Q: What does PET-MAD-S 1.6 (machine-learned potential) give for tetragonal SrCuAsF (P4/nmm)?
A: The bulk modulus is 69 GPa.

Q: What does r²SCAN+D3(BJ)-ATM+SOC give for Al replacing Si (AlSi) (9-fold site) in monoclinic ZrTaIr2Si2 (P21/m) (1/8 substitution)?
A: The density of states within about 0.4 eV of the Fermi level is 0.468 states/eV per atom.

Q: What does HISS give for tetragonal HfCoGe (P4/nmm)?
A: The density of states within about 0.4 eV of the Fermi level is 0.417 states/eV per atom.

Q: What does r2SCAN meta-GGA give for a neutral Te vacancy (VTe) (site 1 of 2) in monoclinic Sc6Te3SeS2 (C2/m) (supercell size: 36 atoms)?
A: The density of states within about 0.4 eV of the Fermi level is 0.512 states/eV per atom.

Q: What does M05 give for Pt replacing Ge (PtGe) in post-perovskite MgGeO3 (Cmcm) (1/6 substitution)?
A: The calculated widest gap near the Fermi level is 5.595 eV and the calculated gap between filled and empty levels is 5.595 eV.
When undoped MgGeO3 (Pbca) is measured, the optical gap is 5.68 eV (polycrystal, 295 K, diffuse reflectance).

Task: estimate the HSE06 hybrid DFT result for a slab model of the (100) surface of Tl2HSBr (~12 Å thick, indexed on the ordered crystal's axes, outermost Tl replaced by K).
Answer: electron affinity 2.3 eV

Task: estimate the WC result for a (110)-oriented surface of monoclinic BeTlCl3 (C2/m) (t_film = 13.5 Å).
Answer: ionization energy 6.9 eV

Q: What does HSE06 hybrid DFT give for a (100)-oriented surface of tetragonal WCoPt2 (I4/mmm) (t_film = 7.5 Å)?
A: The density of states within about 0.2 eV of the Fermi level is 0.359 states/eV per atom, the spin polarisation near the Fermi level is -21.08 % and the largest spin moment on one atom is 2.106 μB.